Simulation summary

| compound | symmetry | case | method | remark | result | measured |
|---|---|---|---|---|---|---|
| F$_{10}$RbSm$_3$ | Fm$\bar{3}$m, No. 225 | - | r2SCAN | - | volume 14.9 Å³/atom | volume 14.89 Å³/atom (293 K, diffraction) |
| MgPt$_2$Ti | Fm$\bar{3}$m, No. 225 | - | r2SCAN | - | density 12.28 g/cm³; energy above competing phases 49 meV/atom; cohesive energy 5.36 eV/atom; states at Fermi level 0.63 per eV per atom | - |
| CdSe$_4$Zn$_3$ | P$\bar{4}$3m, No. 215 | - | a calculation of effective masses (r2SCAN on HSE06's structure, without spin-orbit coupling) | - | holes' distance to the next band at their edge 0.00 eV | - |
| B$_2$MoNi | Pnma, No. 62 | - | isotropic Eliashberg theory in r2SCAN | - | superconducting temperature by isotropic Eliashberg theory in r2SCAN, with any correction for spin-orbit coupling 0.0 K | - |
| BaMgCrF7 | P21/c | - | r2SCAN+U | the magnetic order is undecided | net magnetic moment 0.30 μB/atom | - |
| As$_4$Be$_2$GeSn | I$\bar{4}$, No. 82 | - | r2SCAN | - | lattice thermal conductivity along a at 300 K by the Boltzmann equation in r2SCAN 31.96 W/(m K); lattice thermal conductivity along b at 300 K by the Boltzmann equation in r2SCAN 31.96 W/(m K); lattice thermal conductivity along c at 300 K by the Boltzmann equation in r2SCAN 26.80 W/(m K); free path beyond which half of the heat is carried at 300 K by the Boltzmann equation in r2SCAN 292.9 nm; mean lattice thermal conductivity with one isotope of each element at 300 K by the Boltzmann equation in r2SCAN 31.89 W/(m K); share of the heat-carrying phonons' scattering that is by four-phonon collisions at 300 K by the Boltzmann equation in r2SCAN 5.7 % | - |
| Ge$_2$Rb$_2$S$_5$ | C2/c, No. 15 | - | r2SCANh | - | net magnetic moment 0.00 μB/atom | - |
| SiW$_2$ | I4/mcm, No. 140 | - | r2SCAN | - | density 15.22 g/cm³; energy above competing phases 22 meV/atom; cohesive energy 7.01 eV/atom; states at Fermi level 0.54 per eV per atom | - |
| AgF$_6$Hg | P$\bar{1}$, No. 2 | - | r2SCAN | - | computed band gap 0.32 eV | - |
| Ga$_4$O$_{11}$Sc$_4$ | P1, No. 1 | - | r2SCAN | - | net magnetic moment 0.00 μB/atom | - |
| BeCdSn2As4 | I-4 | - | r2SCAN | - | lattice thermal conductivity along a at 300 K by the Boltzmann equation in r2SCAN 12.91 W/(m K); lattice thermal conductivity along b at 300 K by the Boltzmann equation in r2SCAN 12.91 W/(m K); lattice thermal conductivity along c at 300 K by the Boltzmann equation in r2SCAN 11.03 W/(m K); free path beyond which half of the heat is carried at 300 K by the Boltzmann equation in r2SCAN 193.1 nm; mean lattice thermal conductivity with one isotope of each element at 300 K by the Boltzmann equation in r2SCAN 12.77 W/(m K); share of the heat-carrying phonons' scattering that is by four-phonon collisions at 300 K by the Boltzmann equation in r2SCAN 13.2 % | - |
| La$_3$Sb$_2$Te | Immm, No. 71 | - | r2SCAN+rVV10 | - | density 6.33 g/cm³; energy above competing phases -4 meV/atom; cohesive energy 5.14 eV/atom; states at Fermi level 0.35 per eV per atom | - |
| eta6-Cu$_5$Sn$_4$ | - | - | r2SCAN | - | density 8.37 g/cm³; energy above competing phases 27 meV/atom; cohesive energy 3.59 eV/atom; states at Fermi level 0.32 per eV per atom | - |
| LaCuOTe | P4/nmm | - | r2SCAN+rVV10 | - | density 7.13 g/cm³; energy above competing phases 6 meV/atom; cohesive energy 5.52 eV/atom | - |
| GeMg$_2$N$_4$Sn | Pc, No. 7 | temperature: 900, bands: hse06, carriers: electrons, doping: 19 | r2SCAN's bands fitted to HSE06's (with spin-orbit coupling) | - | band gap of the bands used, in HSE06 with spin-orbit coupling 3.06 eV | - |
| O$_{12}$Sc$_4$Ti$_3$ | P$\bar{1}$, No. 2 | temperature: 300, grain: 20 | Boltzmann equation in PBEsol | - | mean lattice thermal conductivity at 300 K by the Boltzmann equation in PBEsol 3.35 W/(m K); lattice thermal conductivity in its worst direction at 300 K by the Boltzmann equation in PBEsol 2.94 W/(m K); ratio of the best direction's lattice thermal conductivity to the worst's at 300 K by the Boltzmann equation in PBEsol 1.35; mean width of the phonons, as a share of their frequency, at 300 K by the Boltzmann equation in PBEsol 4.89 %; share of the lattice thermal conductivity that is tunnelling between modes at 300 K by the Boltzmann equation in PBEsol 30.64 %; mean lattice thermal conductivity in grains of 20 nm at 300 K by the Boltzmann equation in PBEsol 2.34 W/(m K) | - |
| Li$_3$Nb$_{12}$O$_{31}$ | Pm, No. 6 | - | r2SCAN | - | net magnetic moment 0.00 μB/atom | - |
| Ba$_2$LaO$_6$Ta | C2/m, No. 12 | - | HSE06 | - | formation energy -3.19 eV/atom | - |
| Sc3InS6 | C2 | - | r2SCAN | - | formation energy -1.81 eV/atom | - |
| GaTeY$_2$ | Cmcm, No. 63 | - | r2SCAN | - | formation energy -1.19 eV/atom | - |
| PS$_2$Zr$_2$ | R$\bar{3}$m, No. 166 | - | r2SCAN | - | net magnetic moment 0.00 μB/atom | - |
| orthorhombic germanium selenide | - | - | DD-r2SCANH with spin-orbit coupling | - | computed band gap 1.37 eV | band gap 1.0 eV (single crystal, optical absorption) |
| Ba2Zn2Sb2O | P63/mmc | (11-28) surface | r2SCAN | - | surface energy 0.69 J/m2 | - |
| Fe2CrAl | Fm-3m | - | r2SCAN | - | formation energy 0.01 eV/atom | - |
| spinel zinc gallate | - | - | strained cells' stresses (r2SCAN) | - | longitudinal modulus, as AMSET was given it 314 GPa | - |
| Ca$_2$In$_2$S$_4$Se | P$\bar{3}$m1, No. 164 | - | r2SCAN+rVV10 | - | lattice thermal conductivity along a at 300 K by the Boltzmann equation in r2SCAN 9.90 W/(m K); lattice thermal conductivity along b at 300 K by the Boltzmann equation in r2SCAN 9.90 W/(m K); lattice thermal conductivity along c at 300 K by the Boltzmann equation in r2SCAN 2.05 W/(m K); free path beyond which half of the heat is carried at 300 K by the Boltzmann equation in r2SCAN 40.1 nm; mean lattice thermal conductivity with one isotope of each element at 300 K by the Boltzmann equation in r2SCAN 7.36 W/(m K); share of the heat-carrying phonons' scattering that is by four-phonon collisions at 300 K by the Boltzmann equation in r2SCAN 10.6 % | - |
| Ge$_2$SSe | P2$_1$/m, No. 11 | - | r2SCAN+rVV10 | - | volume 22.4 Å³/atom | - |
| HfO$_4$V | C2/m, No. 12 | - | Boltzmann equation in r2SCAN+U | without scattering by spins | ratio of the best direction's lattice thermal conductivity to the worst's at 300 K by the Boltzmann equation in r2SCAN+U 1.76; lattice thermal conductivity in its worst direction at 300 K by the Boltzmann equation in r2SCAN+U 5.57 W/(m K); mean lattice thermal conductivity at 300 K by the Boltzmann equation in r2SCAN+U 7.47 W/(m K); mean lattice thermal conductivity in r2SCAN+U at 300 K in grains of 50 nm 3.9 W/(m K) | - |
| defect chalcopyrite cadmium gallium telluride | - | - | HSEsol | - | electronic permittivity 8.35; lowest optical vibration at Γ 53 cm⁻¹; highest vibration at Γ, with the longitudinal shift 231 cm⁻¹ | - |
| SmZnSn | P63/mmc | - | r2SCAN | - | width of the hyperbolic range of photon energy 0.04 eV; chroma C* 5; lightness L* 76; redness a* 5; yellowness b* 0.0; least plasma energy over polarisations 1.52 eV | - |
| Fe$_3$O$_{14}$SbSi$_2$Sr$_3$ | P321, No. 150 | - | PBEsol+DMFT at 600 K with no U on the anions | - | photon energy at which an insulator's absorption reaches 5 per μm by DMFT 4.4 eV; absorption coefficient at 633 nm by DMFT 0.0 per μm; reflectance at 633 nm by DMFT 9 %; gap of the paramagnet in DMFT's optics 2.8 eV; solar absorptance of a 200 nm film by DMFT 1.4 % | - |
| Bi$_2$OSe$_2$ | P4/nmm, No. 129 | - | r2SCAN+rVV10 | - | density 8.24 g/cm³; energy above competing phases 32 meV/atom; cohesive energy 3.41 eV/atom | - |